First-principles data

orthorhombic scandium niobate in Cmc2_1, orthorhombic, +1.6% biaxial strain parallel to (001); HSEsol; calculated lowest direct bandgap: 4.336 eV; strain energy per atom: 5.787 meV per atom; ⟨σ_∥⟩ (tension positive): 4.645 GPa [lab value: unstrained ScNbO4 (monoclinic wolframite-type, P2/c): band gap 4.8 eV (powder, UV-vis diffuse reflectance)]
MgTe in P42/mnm; B1WC; calculated lowest direct bandgap: 3.322 eV [lab value: MgTe (F-43m): band gap 3.6 eV]
Au2O3 in Fdd2; mBJ; calculated lowest direct bandgap: 2.047 eV
orthorhombic In3GaP3As in Amm2, orthorhombic; HSE; calculated lowest direct bandgap: 1.196 eV
Na2CdPbS2Se2 in Fmm2; vdW-DF3-opt1; calculated lowest direct bandgap: 0.305 eV
MgTlF3 fluoroperovskite, pressure: 2 GPa; DFT-LDA; calculated lowest direct bandgap: 3.891 eV
tetragonal LiBeAs in P4/nmm, tetragonal, +3% biaxial strain parallel to (100); WC; calculated lowest direct bandgap: 1.058 eV
orthorhombic Hf2N2S in Immm, orthorhombic, ε = -3.6% along [010], all other strain components zero; sX-LDA; calculated lowest direct bandgap: 2.807 eV
Ga4AlBP6 in P3m1; HSE; calculated lowest direct bandgap: 1.504 eV
orthorhombic Li2SiS3 in Imm2, orthorhombic; EV93; calculated lowest direct bandgap: 1.959 eV
gamma-gallium selenide, shear strain of +1.5% between the [11-20] and [1-100] directions; GW (G0W0@r²SCAN); calculated lowest direct bandgap: 2.286 eV [lab value: unstrained GaSe (R3m): band gap 2.1 eV (Photoluminescence)]
monoclinic ZnSiAsSb in Cc, monoclinic; HSEsol+SOC; calculated lowest direct bandgap: 1.351 eV
wurtzite zinc sulphide in P6_3mc, hexagonal, uniaxially strained by +0.75% along [1-100]; HSE; calculated lowest direct bandgap: 3.280 eV [lab value: unstrained ZnS (2H, P63mc): band gap 3.91 eV (2 K, gap at Gamma)]
Ca2PtSe in R-3m; HSE12s; calculated lowest direct bandgap: 1.429 eV
SnHf2SiO8 in Cmmm; HSE; calculated lowest direct bandgap: 3.646 eV
monoclinic BSH in P2_1/m, monoclinic, constrained to the BSF lattice; HSE06+D3; calculated lowest direct bandgap: 4.591 eV
monoclinic Li2Zn2AsP in Cm, monoclinic, uniaxially strained by +1.2% along [100]; r²SCANh; calculated lowest direct bandgap: 1.926 eV
MgZrN2 in I41/amd, -3% biaxial strain in the (001) plane; HSE; calculated lowest direct bandgap: 1.736 eV
CuAlTe2 in Pm; rev-vdW-DF2+U (remark: doubtful); calculated lowest direct bandgap: 0.780 eV [lab value: CuAlTe2 (I-42d): band gap 2.06 eV]
orthorhombic NH4At in Imm2, orthorhombic, -1% biaxial strain parallel to (001); HSE; calculated lowest direct bandgap: 3.910 eV
trigonal CsGeSbBr6 in P312, trigonal, constrained to the CsSnSbBr6 lattice; GGA-PBEsol; calculated lowest direct bandgap: 2.501 eV
rhombohedral Ba3MoO6 in R-3, rhombohedral; DFT-LDA; calculated lowest direct bandgap: 2.476 eV
cubic copper(I) oxide in Pn-3m, cubic; PBE0; calculated lowest direct bandgap: 2.837 eV [lab value: band gap 2.17 eV (0 K)]
monoclinic barium selenite in P2_1/m, monoclinic; PBEsol+D3(BJ); calculated lowest direct bandgap: 3.645 eV
cubic cadmium telluride, ε = +4.5% along [110], all other strain components zero; RS-DDH; calculated lowest direct bandgap: 1.231 eV [lab value: unstrained CdTe (F-43m): band gap 1.45 eV (298 K)]
Sc3AlN4 in Pm-3m, -2.25% uniaxial strain along [001]; WC; calculated lowest direct bandgap: 0.201 eV
trigonal Y2In3Ga3N8 in P3m1, trigonal; HSE; calculated lowest direct bandgap: 1.582 eV
orthorhombic Rb2LiBi in Cmcm, orthorhombic, -2% biaxial strain parallel to (001); GGA-PBEsol; calculated lowest direct bandgap: 0.586 eV
AgCNS in Pnnm, +0.75% biaxial strain in the (001) plane; HSE; calculated lowest direct bandgap: 3.397 eV; strain energy per atom: 0.143 meV per atom; ⟨σ_∥⟩ (tension positive): 0.136 GPa
PbBiO2Cl in Cmcm; HSEsol; calculated lowest direct bandgap: 3.016 eV [lab value: optical gap 2.45 eV (at an unstated temperature, by diffuse reflectance, on a powder)]
trigonal RbAg3Te2 in P-3m1, trigonal; RS-DDH; calculated lowest direct bandgap: 3.123 eV
NbCoSi in F-43m, +4.5% uniaxial strain along [111], other dimensions held; BEEF-vdW; calculated lowest direct bandgap: 1.028 eV